DFT results

Q: What does PET-OMat-S (machine-learned potential) give for Sc2AlGaN4 (space group P-1) (P-1 order with 80% unlike pairs)?
A: The volume is 10.4 Å³/atom.

Q: What does AM05 give for sphalerite-type CdTe (under uniaxial strain of +2.4% in the [001] direction)?
A: The volume is 34.8 Å³/atom.
As measured, unstrained CdTe (F-43m) has a volume of 34.01 Å³/atom (diffraction).

Task: estimate the DFT (PBEsol) result for Mo2VCsO8 (space group P-3m1).
Answer: volume 18.4 Å³/atom
Measurements on it find a volume of 18.45 Å³/atom (diffraction).

Q: What does PET-OMat-S (machine-learned potential) give for Ti2Ag (space group I4/mmm)?
A: The volume is 17.3 Å³/atom.

Task: estimate the DFT (PBEsol) result for SnZrCo2H6 (space group Amm2).
Answer: volume 8.4 Å³/atom

Q: What does MACE-MPA-0 (machine-learned potential) give for PdSi (space group P4/nmm)?
A: The volume is 14.1 Å³/atom.
When PdSi (Pnma) is measured, the volume is 14.65 Å³/atom (diffraction).

Task: estimate the DFT (PBE) result for Sr2NbTiO6 (space group I4/m).
Answer: volume 12.8 Å³/atom

Task: estimate the PET-OMat-S+D3(BJ) (machine-learned potential) result for wurtzite AlN (under uniaxial strain of +1.2% in the [11-20] direction).
Answer: volume 10.5 Å³/atom
When unstrained AlN (P63mc) is measured, the volume is 10.43 Å³/atom (diffraction).

Task: estimate the DFT (PBE) result for ordered Ge0.75Si0.25O2 (space group Immm) (under uniaxial strain of -2.4% in the [100] direction).
Answer: volume 9.3 Å³/atom

Task: estimate the DFT (PBE) result for Ti6ZrN7 (space group R-3m) (external pressure of 5 GPa).
Answer: volume 9.8 Å³/atom

Q: What does DFT (PBE) give for ZnSn2O3 (space group Immm)?
A: The volume is 16.1 Å³/atom.

Task: estimate the DFT (PBE) result for Au7In3Sn2Bi3 (space group P3m1) (-1% biaxial strain in the (0001) plane).
Answer: volume 25.2 Å³/atom